Simulation summary

Li2MgHfO4 in I-4m2 was studied in DFT (r2SCAN), where its formation energy equals -2.98 eV/atom.

Within DFT (r2SCAN), tetragonal CaGe2IrPt in I-4m2 is found to have a formation energy of -0.73 eV/atom.

In experiments on Si3Yb5 (P63/mcm), the formation enthalpy is -386.4 kJ/mol (298 K, Knudsen effusion mass spectrometry and weight loss). Within DFT (r2SCAN), hexagonal Si3Yb5 in P63/mcm is found to have a formation energy of -0.61 eV/atom.

LiMnInBr4 in P21/m was studied in r2SCAN+U+rVV10, where its formation energy equals -1.17 eV/atom.

monoclinic AuLa6Ru3 in P21/m was studied in DFT (r2SCAN), where its formation energy equals -0.39 eV/atom.

Within r2SCAN+rVV10, Rb4Y3PuSe8 in R-3m is found to have a formation energy of -1.99 eV/atom.

tetragonal Ag5Cl8Y in I-4 was studied in DFT (r2SCAN), where its formation energy equals -1.18 eV/atom.

garnet-type Cr2Ge3Mn3O12 was studied in r2SCAN+U, where its formation energy equals -2.09 eV/atom.

monoclinic ErPrS3 in P21/m was studied in DFT (r2SCAN), where its formation energy equals -2.41 eV/atom.

Na2Sr3CeO6 in C2/m was studied in DFT (r2SCAN), where its formation energy equals -2.80 eV/atom.

tetragonal Ca3GaZn2 in P4/mmm was studied in DFT (r2SCAN), where its formation energy equals -0.32 eV/atom.

Within DFT (r2SCAN), MnPd11 in Immm is found to have a formation energy of -0.13 eV/atom.

tetragonal SbSn2Sr in P4/mmm was studied in r2SCAN+rVV10, where its formation energy equals -0.46 eV/atom.

monoclinic HfSc2Zn8 in C2/m was studied in DFT (r2SCAN), where its formation energy equals -0.26 eV/atom.

trigonal O6PuTh2 in P-3m1 was studied in r2SCAN+U, where its formation energy equals -4.06 eV/atom.

monoclinic Ba3GeIn in C2/m was studied in DFT (r2SCAN), where its formation energy equals -0.51 eV/atom.

monoclinic scandium oxide fluoride in P21/c was studied in DFT (r2SCAN), where its formation energy equals -4.08 eV/atom.

Within DFT (r2SCAN), tetragonal Co3Fe in P4/nmm is found to have a formation energy of -0.10 eV/atom.

Within DFT (r2SCAN), tetragonal AsAuO4 in I-4 is found to have a formation energy of -0.76 eV/atom.

cubic B6Co21W2 in Fm-3m was studied in DFT (r2SCAN), where its formation energy equals -0.13 eV/atom.

orthorhombic Ce2CoRu in Pmmn was studied in DFT (r2SCAN), where its formation energy equals -0.35 eV/atom.

Within r2SCAN+rVV10, tetragonal AgAs5Ba8 in I-4 is found to have a formation energy of -1.24 eV/atom.

Within DFT (r2SCAN), tetragonal Ca2CuIn6Sn2 in P4/mmm is found to have a formation energy of -0.31 eV/atom.

Within r2SCAN+rVV10, orthorhombic CsCuPuTe3 in Cmcm is found to have a formation energy of -1.03 eV/atom.